Simulation summary

When orthorhombic Ga5Ti3Si10 (space group Cmmm) is calculated with the learned potential PET-MAD, at its own relaxed structure and not DFT's, the volume in a learned potential, at its own relaxed structure is 17.31 Å³ per atom, the formation energy in a learned potential, at its own relaxed structures is -0.138 eV per atom and the energy above rivals in a learned potential, at its own relaxed structures is 137 meV per atom.

When BaSb3 (space group C2/m) is calculated with the learned potential PET-MAD, at its own relaxed structure and not DFT's, the volume in a learned potential, at its own relaxed structure is 35.67 Å³ per atom, the formation energy in a learned potential, at its own relaxed structures is -0.695 eV per atom and the energy above rivals in a learned potential, at its own relaxed structures is -17 meV per atom.

We ran the learned potential PET-MAD, at its own relaxed structure and not DFT's on cubic SnZn2Ti (space group Fm-3m) and found that its volume in a learned potential, at its own relaxed structure is 17.17 Å³ per atom, its formation energy in a learned potential, at its own relaxed structures is 0.189 eV per atom and its energy above rivals in a learned potential, at its own relaxed structures is 433 meV per atom.

We ran the learned potential PET-OMATPES, at its own relaxed structure and not DFT's on orthorhombic Co2LaF7 (space group Imma) and found that its volume in a learned potential, at its own relaxed structure is 14.10 Å³ per atom, its formation energy in a learned potential, at its own relaxed structures is -3.046 eV per atom and its energy above rivals in a learned potential, at its own relaxed structures is 117 meV per atom.

When triclinic Y2CaBa2C3 (space group P-1) is calculated with the learned potential PET-MAD, at its own relaxed structure and not DFT's, the volume in a learned potential, at its own relaxed structure is 30.10 Å³ per atom, the formation energy in a learned potential, at its own relaxed structures is -0.260 eV per atom and the energy above rivals in a learned potential, at its own relaxed structures is 46 meV per atom.

We ran the learned potential PET-MAD, at its own relaxed structure and not DFT's on triclinic Ru2O4S (space group P-1) and found that its volume in a learned potential, at its own relaxed structure is 11.96 Å³ per atom, its formation energy in a learned potential, at its own relaxed structures is -0.873 eV per atom and its energy above rivals in a learned potential, at its own relaxed structures is 236 meV per atom.

In experiments on Al2Se3 (Cc), the volume is 24.63 Å³/atom (diffraction). In experiments on Al2Se3 (phase not stated), the formation enthalpy is -135 kcal/mol (298 K). When monoclinic dialuminum triselenide (Al2Se3) (space group P2_1/m) is calculated with the learned potential PET-MAD, at its own relaxed structure and not DFT's, the volume in a learned potential, at its own relaxed structure is 23.44 Å³ per atom, the formation energy in a learned potential, at its own relaxed structures is -0.991 eV per atom and the energy above rivals in a learned potential, at its own relaxed structures is 24 meV per atom.

When tetragonal SnSrF6 (space group P4_2/m) is calculated with the learned potential PET-MAD, at its own relaxed structure and not DFT's, the volume in a learned potential, at its own relaxed structure is 14.71 Å³ per atom, the formation energy in a learned potential, at its own relaxed structures is -3.341 eV per atom and the energy above rivals in a learned potential, at its own relaxed structures is -57 meV per atom.

When orthorhombic ZnNi2MoP3 (space group Pnma) is calculated with the learned potential PET-OMATPES, at its own relaxed structure and not DFT's, the volume in a learned potential, at its own relaxed structure is 13.74 Å³ per atom, the formation energy in a learned potential, at its own relaxed structures is -0.317 eV per atom and the energy above rivals in a learned potential, at its own relaxed structures is 192 meV per atom.

We ran the learned potential PET-MAD, at its own relaxed structure and not DFT's on Ir4Ge3 (space group I-43d) and found that its volume in a learned potential, at its own relaxed structure is 15.11 Å³ per atom, its formation energy in a learned potential, at its own relaxed structures is 0.207 eV per atom and its energy above rivals in a learned potential, at its own relaxed structures is 493 meV per atom.

As measured, Ag2O (Pn-3m) has a volume of 17.98 Å³/atom (diffraction) and a formation enthalpy of -31.05 kJ/mol (298.15 K). When cubic disilver oxide (space group Pn-3m) is calculated with the learned potential PET-MAD, at its own relaxed structure and not DFT's, the volume in a learned potential, at its own relaxed structure is 18.02 Å³ per atom, the formation energy in a learned potential, at its own relaxed structures is -0.150 eV per atom and the energy above rivals in a learned potential, at its own relaxed structures is -25 meV per atom.

Experimentally, Ga (Cmcm) has a volume of 18.63 Å³/atom (220 K, diffraction). We ran the learned potential PET-MAD, at its own relaxed structure and not DFT's on Ga (space group Immm) and found that its volume in a learned potential, at its own relaxed structure is 19.95 Å³ per atom, its formation energy in a learned potential, at its own relaxed structures is 0.015 eV per atom and its energy above rivals in a learned potential, at its own relaxed structures is 15 meV per atom.

We ran the learned potential PET-MAD, at its own relaxed structure and not DFT's on rhombohedral InCu3O6 (space group R-3) and found that its volume in a learned potential, at its own relaxed structure is 12.29 Å³ per atom, its formation energy in a learned potential, at its own relaxed structures is -0.731 eV per atom and its energy above rivals in a learned potential, at its own relaxed structures is 214 meV per atom.

We ran the learned potential PET-MAD, at its own relaxed structure and not DFT's on trigonal Ta6Zr2O19 (space group P-3c1) and found that its volume in a learned potential, at its own relaxed structure is 12.20 Å³ per atom, its formation energy in a learned potential, at its own relaxed structures is -3.222 eV per atom and its energy above rivals in a learned potential, at its own relaxed structures is 17 meV per atom.

When monoclinic RuCaSiSe5 (space group C2/c) is calculated with the learned potential PET-MAD, at its own relaxed structure and not DFT's, the volume in a learned potential, at its own relaxed structure is 23.55 Å³ per atom, the formation energy in a learned potential, at its own relaxed structures is -0.753 eV per atom and the energy above rivals in a learned potential, at its own relaxed structures is 231 meV per atom.

When tetragonal GaScO2 (space group I4/m) is calculated with the learned potential PET-MAD, at its own relaxed structure and not DFT's, the volume in a learned potential, at its own relaxed structure is 14.91 Å³ per atom, the formation energy in a learned potential, at its own relaxed structures is -2.569 eV per atom and the energy above rivals in a learned potential, at its own relaxed structures is 290 meV per atom.

When tetragonal HfCaGe (space group I4/mmm) is calculated with the learned potential PET-MAD, at its own relaxed structure and not DFT's, the volume in a learned potential, at its own relaxed structure is 24.01 Å³ per atom, the formation energy in a learned potential, at its own relaxed structures is -0.576 eV per atom and the energy above rivals in a learned potential, at its own relaxed structures is 148 meV per atom.

We ran the learned potential PET-OMATPES, at its own relaxed structure and not DFT's on hexagonal VRhS3 (space group P6_3/m) and found that its volume in a learned potential, at its own relaxed structure is 17.36 Å³ per atom, its formation energy in a learned potential, at its own relaxed structures is -0.797 eV per atom and its energy above rivals in a learned potential, at its own relaxed structures is 103 meV per atom.

When trigonal HfLaSbO5 (space group P3m1) is calculated with the learned potential PET-MAD, at its own relaxed structure and not DFT's, the volume in a learned potential, at its own relaxed structure is 15.28 Å³ per atom, the formation energy in a learned potential, at its own relaxed structures is -2.995 eV per atom and the energy above rivals in a learned potential, at its own relaxed structures is 101 meV per atom.

When orthorhombic MnGe3 (space group Cmcm) is calculated with the learned potential PET-OMATPES, at its own relaxed structure and not DFT's, the volume in a learned potential, at its own relaxed structure is 21.47 Å³ per atom, the formation energy in a learned potential, at its own relaxed structures is 0.117 eV per atom and the energy above rivals in a learned potential, at its own relaxed structures is 235 meV per atom.

When Mo2O5 (space group C2/c) is calculated with the learned potential PET-MAD, at its own relaxed structure and not DFT's, the volume in a learned potential, at its own relaxed structure is 11.44 Å³ per atom, the formation energy in a learned potential, at its own relaxed structures is -2.082 eV per atom and the energy above rivals in a learned potential, at its own relaxed structures is 21 meV per atom.

We ran the learned potential PET-MAD, at its own relaxed structure and not DFT's on Zr2MoN4 (space group Pnma) and found that its volume in a learned potential, at its own relaxed structure is 10.89 Å³ per atom, its formation energy in a learned potential, at its own relaxed structures is -1.374 eV per atom and its energy above rivals in a learned potential, at its own relaxed structures is 19 meV per atom.

When orthorhombic SnSc2S4 (space group Cmc2_1) is calculated with the learned potential PET-MAD, at its own relaxed structure and not DFT's, the volume in a learned potential, at its own relaxed structure is 22.98 Å³ per atom, the formation energy in a learned potential, at its own relaxed structures is -1.684 eV per atom and the energy above rivals in a learned potential, at its own relaxed structures is 28 meV per atom.

Measurements on FeAl (Pm-3m) find a volume of 12.32 Å³/atom (diffraction). Measurements on FeAl (Pm-3m) find a formation enthalpy of -50 kJ/mol (thermochemical measurement). We ran the learned potential PET-OMATPES, at its own relaxed structure and not DFT's on trigonal iron monoaluminide (FeAl) (space group P-3m1) and found that its volume in a learned potential, at its own relaxed structure is 13.69 Å³ per atom, its formation energy in a learned potential, at its own relaxed structures is -0.130 eV per atom and its energy above rivals in a learned potential, at its own relaxed structures is 116 meV per atom.

In experiments on BaAu (Pnma), the volume is 32.83 Å³/atom (diffraction). When BaAu (space group Pm-3m) is calculated with the learned potential PET-MAD, at its own relaxed structure and not DFT's, the volume in a learned potential, at its own relaxed structure is 31.50 Å³ per atom, the formation energy in a learned potential, at its own relaxed structures is -0.820 eV per atom and the energy above rivals in a learned potential, at its own relaxed structures is 11 meV per atom.

We ran the learned potential PET-MAD, at its own relaxed structure and not DFT's on InW3O3 (space group P63/mmc) and found that its volume in a learned potential, at its own relaxed structure is 15.68 Å³ per atom, its formation energy in a learned potential, at its own relaxed structures is -0.589 eV per atom and its energy above rivals in a learned potential, at its own relaxed structures is 764 meV per atom.

When triclinic MoInO3 (space group P-1) is calculated with the learned potential PET-MAD, at its own relaxed structure and not DFT's, the volume in a learned potential, at its own relaxed structure is 14.19 Å³ per atom, the formation energy in a learned potential, at its own relaxed structures is -1.815 eV per atom and the energy above rivals in a learned potential, at its own relaxed structures is 70 meV per atom.

We ran the learned potential PET-MAD, at its own relaxed structure and not DFT's on orthorhombic PtCuS2 (space group Pmmm) and found that its volume in a learned potential, at its own relaxed structure is 18.18 Å³ per atom, its formation energy in a learned potential, at its own relaxed structures is -0.344 eV per atom and its energy above rivals in a learned potential, at its own relaxed structures is 67 meV per atom.

We ran the learned potential PET-MAD, at its own relaxed structure and not DFT's on monoclinic AuSe2 (space group C2/m) and found that its volume in a learned potential, at its own relaxed structure is 26.99 Å³ per atom, its formation energy in a learned potential, at its own relaxed structures is 0.016 eV per atom and its energy above rivals in a learned potential, at its own relaxed structures is 98 meV per atom.

When monoclinic OsSe6 (space group C2/m) is calculated with the learned potential PET-MAD, at its own relaxed structure and not DFT's, the volume in a learned potential, at its own relaxed structure is 24.48 Å³ per atom, the formation energy in a learned potential, at its own relaxed structures is 0.030 eV per atom and the energy above rivals in a learned potential, at its own relaxed structures is 153 meV per atom.

When tetragonal AgNaO2 (space group I4_1/amd) is calculated with the learned potential PET-MAD, at its own relaxed structure and not DFT's, the volume in a learned potential, at its own relaxed structure is 12.42 Å³ per atom, the formation energy in a learned potential, at its own relaxed structures is -0.794 eV per atom and the energy above rivals in a learned potential, at its own relaxed structures is 40 meV per atom.

When orthorhombic AlNi2Ba (space group Cmme) is calculated with the learned potential PET-OMat, at its own relaxed structure and not DFT's, the volume in a learned potential, at its own relaxed structure is 25.27 Å³ per atom, the formation energy in a learned potential, at its own relaxed structures is -0.343 eV per atom and the energy above rivals in a learned potential, at its own relaxed structures is 50 meV per atom.